First-principles data

Compound & Symmetry & System & experimental value & Theory & Remark & Result \\
\hline
ordered Ge0.875Si0.125 & No. 12 & +0.5% biaxial strain parallel to (001) & - & DFT (PBEsol) & - & a 11.34 angstrom; lattice parameter b 8.035 angstrom; cell parameter along the c axis 7.985 angstrom; density 4.899 g/cc; ⟨dNN⟩ 2.433 angstrom; shortest Ge–X distance (X in the first shell) 2.415 angstrom \\
Hf2TiN3 & No. 139 & - & - & DFT (PBEsol) & - & a 3.123 angstrom; cell parameter along the c axis 13.27 angstrom; density 11.47 g/cc; ⟨dNN⟩ 2.168 angstrom \\
Ni4HfZrSi4 & No. 65 & - & - & DFT (PBEsol) & - & a 5.266 angstrom; lattice parameter b 9.613 angstrom; cell parameter along the c axis 5.264 angstrom; density 7.688 g/cc; ⟨dNN⟩ 2.369 angstrom \\
PtNiSi & F-43m & - & - & DFT (PBE) & - & a 5.613 angstrom; density 10.59 g/cc; ⟨dNN⟩ 2.431 angstrom \\
V8CN & No. 123 & external pressure of 6 GPa & - & DFT (PBE) & - & a 3.918 angstrom; cell parameter along the c axis 7.820 angstrom; density 5.998 g/cc; ⟨dNN⟩ 2.114 angstrom \\
ordered Ta0.25Nb0.75N & No. 12 & external pressure of 5 GPa & - & r2SCAN meta-GGA & - & a 10.27 angstrom; lattice parameter b 3.082 angstrom; cell parameter along the c axis 5.445 angstrom; density 10.07 g/cc; ⟨dNN⟩ 2.143 angstrom; shortest Nb–X distance (X in the first shell) 2.188 angstrom \\
Y-124 (Y-124) & - & - & a = 3.869 Å (powder XRD, on the paper's own axes), density 6.1 g/cm³ & DFT (PBE) & - & a 3.890 angstrom; lattice parameter b 27.50 angstrom; cell parameter along the c axis 3.881 angstrom; density 5.964 g/cc; ⟨dNN⟩ 2.056 angstrom \\
Ru2AsS & No. 25 & external pressure of 5 GPa & - & DFT-LDA & - & a 2.838 angstrom; lattice parameter b 3.509 angstrom; cell parameter along the c axis 5.723 angstrom; density 9.006 g/cc; ⟨dNN⟩ 2.361 angstrom; shortest Ru–X distance (X in the first shell) 2.287 angstrom \\
Cd4SSe2Te & P3m1 & P3m1 order with 40% unlike pairs & - & DFT (PBEsol) & - & a 4.332 angstrom; cell parameter along the c axis 14.16 angstrom; density 5.537 g/cc; ⟨dNN⟩ 2.619 angstrom \\
Na2SnPbI6 & No. 123 & - & - & DFT (PBEsol) & - & a 8.699 angstrom; cell parameter along the c axis 6.180 angstrom; density 4.024 g/cc; ⟨dNN⟩ 3.319 angstrom; shortest Sn–X distance (X in the first shell) 3.045 angstrom; distance from Sn to its farthest first-shell neighbor 3.090 angstrom \\
Si2C3 & R3m & at 12 GPa & - & DFT (PBEsol) & - & a 2.756 angstrom; cell parameter along the c axis 40.40 angstrom; density 3.457 g/cc; ⟨dNN⟩ 1.713 angstrom; shortest Si–X distance (X in the first shell) 1.748 angstrom; distance from Si to its farthest first-shell neighbor 1.926 angstrom \\
Hf2N2O & No. 139 & external pressure of 4.5 GPa & - & DFT (PBEsol) & - & a 3.927 angstrom; cell parameter along the c axis 10.76 angstrom; density 8.030 g/cc; ⟨dNN⟩ 1.997 angstrom \\
ErHfC4 & No. 47 & - & - & DFT (PBEsol) & - & a 2.706 angstrom; lattice parameter b 3.628 angstrom; cell parameter along the c axis 6.135 angstrom; density 10.86 g/cc; ⟨dNN⟩ 1.883 angstrom; shortest Hf–X distance (X in the first shell) 2.383 angstrom \\
InAl3C3 & No. 187 & uniaxial [1-100] strain of -1.5% & - & DFT (PBEsol) & - & a 3.373 angstrom; cell parameter along the c axis 9.444 angstrom; density 4.088 g/cc; ⟨dNN⟩ 2.013 angstrom; shortest Al–X distance (X in the first shell) 1.958 angstrom; distance from Al to its farthest first-shell neighbor 2.130 angstrom \\
AgInI2 & No. 140 & +1% biaxial strain parallel to (110) & - & r2SCAN meta-GGA & - & a 8.418 angstrom; cell parameter along the c axis 7.749 angstrom; density 5.765 g/cc; ⟨dNN⟩ 3.070 angstrom; shortest In–X distance (X in the first shell) 3.630 angstrom; distance from In to its farthest first-shell neighbor 4.209 angstrom \\
Hg2ZnTe3 & No. 5 & +2% biaxial strain parallel to (100) & - & DFT (PBEsol) & - & a 7.322 angstrom; lattice parameter b 4.663 angstrom; cell parameter along the c axis 10.24 angstrom; density 8.082 g/cc; ⟨dNN⟩ 2.682 angstrom; shortest Te–X distance (X in the first shell) 2.644 angstrom \\
In2BAs3 & No. 156 & +2% biaxial strain parallel to (0001) & - & DFT (PBE) & - & a 4.150 angstrom; cell parameter along the c axis 10.07 angstrom; density 5.144 g/cc; ⟨dNN⟩ 2.406 angstrom; shortest In–X distance (X in the first shell) 2.615 angstrom; distance from In to its farthest first-shell neighbor 2.667 angstrom \\
HfGeTi2O8 & No. 25 & - & - & r2SCAN+rVV10 & - & a 3.096 angstrom; lattice parameter b 3.683 angstrom; cell parameter along the c axis 11.43 angstrom; density 6.049 g/cc; ⟨dNN⟩ 1.887 angstrom \\
AlTaO4 & Pbcn & -0.5% biaxial strain in the (001) plane & AlTaO4 (Pbcn): a = 4.473, b = 11.308, c = 4.775 Å (diffraction, on the paper's own axes); unstrained AlTaO4 (alumotantite, Pbcn): density 7.47 g/cm³ & DFT (PBEsol) & - & a 4.452 angstrom; lattice parameter b 11.24 angstrom; cell parameter along the c axis 4.788 angstrom; density 7.538 g/cc; ⟨dNN⟩ 1.889 angstrom; shortest Al–X distance (X in the first shell) 1.878 angstrom \\
InAlPSb & Pmm2 & - & - & DFT (PBEsol) & - & a 5.236 angstrom; lattice parameter b 5.239 angstrom; cell parameter along the c axis 3.153 angstrom; density 5.654 g/cc; ⟨dNN⟩ 2.697 angstrom \\
GaAlPSb & R3m & - & - & DFT (PBEsol) & - & a 4.089 angstrom; cell parameter along the c axis 20.15 angstrom; density 4.259 g/cc; ⟨dNN⟩ 2.437 angstrom \\
manganese & No. 225 & - & Mn (cubic): density 7.47 g/cm³ (293 K) & DFT-LDA & - & a 3.431 angstrom; density 9.036 g/cc; ⟨dNN⟩ 2.426 angstrom \\
LaYAl2O6 & No. 123 & external pressure of 20 GPa & - & DFT (PBEsol) & - & a 3.628 angstrom; cell parameter along the c axis 7.249 angstrom; density 6.575 g/cc; ⟨dNN⟩ 1.954 angstrom \\
MgSiSb2 & Pna21 & - & - & DFT (PBE) & - & a 7.564 angstrom; lattice parameter b 9.034 angstrom; cell parameter along the c axis 7.275 angstrom; density 3.953 g/cc; ⟨dNN⟩ 2.657 angstrom; closest interatomic contact involving magnesium 2.819 angstrom \\
Ba2AgAuBi2 & No. 187 & uniaxial [0001] strain of -1% & - & DFT-LDA & - & a 4.860 angstrom; density 9.062 g/cc; ⟨dNN⟩ 3.063 angstrom; shortest Ag–X distance (X in the first shell) 2.806 angstrom; distance from Ag to its farthest first-shell neighbor 2.806 angstrom; strain averaged over the two transverse directions 0.160 % \\
Sr2InTaO6 & No. 12 & - & - & DFT (PBE) & - & a 10.01 angstrom; lattice parameter b 5.804 angstrom; cell parameter along the c axis 5.832 angstrom; density 6.808 g/cc; ⟨dNN⟩ 2.123 angstrom; lattice angle β of the conventional cell 125.3 degrees \\
CsCoF3 & No. 5 & - & - & PBE+U & - & a 10.89 angstrom; lattice parameter b 6.295 angstrom; cell parameter along the c axis 8.463 angstrom; lattice angle β of the conventional cell 115.5 degrees \\
AlB5N6 & No. 189 & external pressure of 0.5 GPa & - & PBE+D3(BJ) & - & a 4.525 angstrom; cell parameter along the c axis 6.329 angstrom; density 2.442 g/cc; ⟨dNN⟩ 1.486 angstrom; shortest B–X distance (X in the first shell) 1.411 angstrom; distance from B to its farthest first-shell neighbor 1.509 angstrom \\
WPtS4 & P-6m2 & -2% biaxial strain in the (0001) plane & - & PBE+D3(BJ) & - & a 3.181 angstrom; cell parameter along the c axis 12.03 angstrom; density 7.990 g/cc; ⟨dNN⟩ 2.416 angstrom; shortest W–X distance (X in the first shell) 2.414 angstrom; distance from W to its farthest first-shell neighbor 2.414 angstrom \\
rutile vanadium dioxide & - & +0.5% biaxial strain parallel to (001) & unstrained VO2 (C4 (rutile type), P42/mnm): density 4.65 g/cm³; unstrained VO2 (rutile, P42/mnm): a = 4.54 Å (X-ray diffraction) & r2SCAN meta-GGA & doubtful & a 4.593 angstrom; cell parameter along the c axis 2.762 angstrom; density 4.728 g/cc; ⟨dNN⟩ 1.904 angstrom; shortest O–X distance (X in the first shell) 1.904 angstrom; distance from O to its farthest first-shell neighbor 1.937 angstrom \\
TiNb2TaSi4 & No. 25 & uniaxial [100] strain of -1% & - & DFT (PBEsol) & - & a 3.317 angstrom; lattice parameter b 7.857 angstrom; cell parameter along the c axis 4.700 angstrom; density 7.144 g/cc; ⟨dNN⟩ 2.607 angstrom; shortest Si–X distance (X in the first shell) 2.584 angstrom \\
w-BN & P63mc & - & a = 2.55, c = 4.213 Å (w-BN, 298 K, X-ray structural analysis), density 3.48 g/cm³ (wurtzite, 300 K) & DFT (PBEsol) & - & a 2.542 angstrom; cell parameter along the c axis 4.205 angstrom; density 3.501 g/cc; ⟨dNN⟩ 1.560 angstrom; shortest N–X distance (X in the first shell) 1.560 angstrom; distance from N to its farthest first-shell neighbor 1.575 angstrom \\